Simulation summary

compound	space group	case	observed	method	theoretical E_gap [eV]
ZrPtSe4	No. 12	freestanding sheet, 1L nanosheet	-	HSEsol	1.19
TiTe2	No. 166	-	TiTe2 (P-3m1): band gap = 0 eV (metallic, no gap)	r²SCAN+D3(BJ)	0.00
YPt4Ge	Pmma	-	-	HISS	0.00
(010)-oriented K2CdSbH surface	No. 11	thickness t = 9.6 Å	-	HSEsol	1.90
PdAuNiSn2	P3m1	(11-20) surface, 4.4 Å film	-	HSE06	0.00
(111)-oriented antifluorite Mg2Ge surface	No. 225	thickness t = 3.7 Å	bulk Mg2Ge (CaF2 type, Fm-3m): band gap = 0.57 eV (indirect, optical)	r2SCAN	1.05
LiScPdGe	No. 216	-	-	HSE06	0.80
La3CuAl3Si2	No. 189	-	-	HSE06	0.00